Calculated properties

GeIn2O7Si (Cm), uniaxial strain ∥ [001]: -0.8%; DFT-PBEsol; volume per atom 12.4 Å3/atom
scandium indium nitride (Sc2InN3) (P-3m1), +2% equibiaxial strain in (10-10); r2SCAN+D3(BJ); directional harmonic mean hole mass ⟨1/m_h*⟩⁻¹ 0.437 m_e
ThCr2Si2-type As2BaPd2 (I4/mmm); SCAN; DOS within ~0.2 eV of E_F 0.407 states/eV per atom
rock-salt potassium iodide; DFT (LDA); volume per atom 39.9 Å3/atom; vs expt.: volume 44.09 Å³/atom (diffraction)
cubic double perovskite MnO6Sr2W; DFT-PBEsol (remark: doubtful); volume per atom 12.3 Å3/atom; vs expt.: MnO6Sr2W (P21/c): volume 12.92 Å³/atom (diffraction)
magnesium chromium nickel oxide (Mg6CrNi3O12) (R32); DFT (r2SCAN); largest local spin magnetic moment μ_spin 2.820 μB
SbAlO3 (R3m); DFT (LDA); formation enthalpy -2.29 eV/atom
TaS2, sheet, +2% biaxial strain in its plane; DFT-PBE; wavenumber of the lowest-lying optical phonon at the Brillouin zone centre (negative if imaginary) 201.9 cm-1
Hf2N2O (Cmc21); DFT-PBEsol; unit-cell parameter a 10.86 Å
wurtzite gallium nitride (P63mc), -1% equibiaxial strain in (0001); DFT-PBE; directional harmonic mean hole mass ⟨1/m_h*⟩⁻¹ 0.415 m_e; energy relative to the unstrained structure 3.019 meV per atom; ⟨σ_∥⟩ (tension positive) -4.168 GPa; vs expt.: unstrained GaN (wurtzite, P63mc): hole mass 0.8 m_e
clinoenstatite (MgSiO3) (P21/c), -0.8% biaxial strain in the (010) plane; HSEsol; computed E_g 6.68 eV; vs expt.: unstrained MgSiO3 (enstatite, Pbca): band gap 8.8 eV (300 K, normal-incidence specular reflectance)
MoSeTe, two-dimensional structure, under an in-plane biaxial strain of +3%; DFT-PBE (remark: doubtful); DOS within ~0.2 eV of E_F 0.236 states/eV per atom
tungsten silicide (W2Si) (Ibam); DFT-PBE; computed E_g 0.00 eV
ordered Si0.5Ge0.5 (Pmm2), +1.6% equibiaxial strain in (001); DFT-PBE (remark: without LO-TO splitting); highest Γ-point phonon frequency 446 cm-1; vs expt.: Si0.5Ge0.5 (diamond-type random alloy, Fd-3m): highest zone-centre phonon 490 cm⁻¹ (film, 300 K, Raman scattering)
BiI6Sb, two-dimensional structure; hybrid DFT (HSE06); computed E_g 2.92 eV
Pb2BiPS6 (C2/m); DFT-PBE (remark: doubtful: the average over energy may be far from the value at the Fermi level itself, and can even change the other way); DOS within ~0.2 eV of E_F 0.238 states/eV per atom
AgAu2N (P4/mmm), +0.5% biaxial strain in the (001) plane; HSE06+D3(BJ) (remark: doubtful: it includes the strain energy of another functional's geometry); energy relative to the unstrained structure 1.140 meV per atom
ordered GeS0.25Se0.25Te0.5 (Pm); rVV10; formation enthalpy -0.18 eV/atom
rutile HfO2 (P42/mnm); MACE-MPA-0 (machine-learned potential); volume per atom 12.7 Å3/atom; vs expt.: HfO2 (P21/c): volume 11.53 Å³/atom (diffraction)
ordered In0.5Ga0.5Se (R3m); GW (G0W0 from PBE); computed E_g 1.11 eV
ordered Sn0.25Ge0.75 (P3m1), [1-100], [11-20] shear strain component = +3%; DFT-PBEsol; energy relative to the unstrained structure 2.278 meV per atom; τ 0.977 GPa
yttrium copper selenide (YCuSe2) (P21/c), +3% equibiaxial strain in (100); DFT (LDA); electron effective mass 0.17 m_e
Nb-W compound NbW3 (Pm-3m); PET-OMat-S (machine-learned potential); volume per atom 17.1 Å3/atom
iron rhodium nitride (Fe3RhN) (Pm-3m); HSE03; computed E_g 0.00 eV
Na6PBi (R-3m); hybrid DFT (HSE06); computed E_g 0.51 eV
Au-Ag-Sn compound Au3Ag3Sn2 (Amm2), -2.4% equibiaxial strain in (001); DFT (LDA); volume per atom 17.6 Å3/atom
CMg6NZn2 (P4/mmm), +0.8% equibiaxial strain in (100); DFT (r2SCAN); computed E_g 0.00 eV
barium hexafluorotitanate (P2/m); DFT-PBE; volume per atom 15.8 Å3/atom
AsBiCd5P2Zn (Amm2); hybrid DFT (HSE06); computed E_g 0.00 eV
gray arsenic; PBE+D3(BJ); G_H 42.03 GPa; VRH Young's modulus 101.2 GPa; energy relative to the Cmce phase -49.37 meV per atom; Poisson's ratio ν_H in the Hill approximation 0.204; vs expt.: Young's modulus 75.8 GPa
titanium tungsten carbide (TiWC) (P3m1), +2% equibiaxial strain in (10-10); DFT-PBEsol; mean Fermi speed 2.253 10⁵ m/s; energy relative to the unstrained structure 13.74 meV per atom; ⟨σ_∥⟩ (tension positive) 8.767 GPa
Li3AuBr4 (I4/mmm); DFT-PBE; bulk modulus B 30 GPa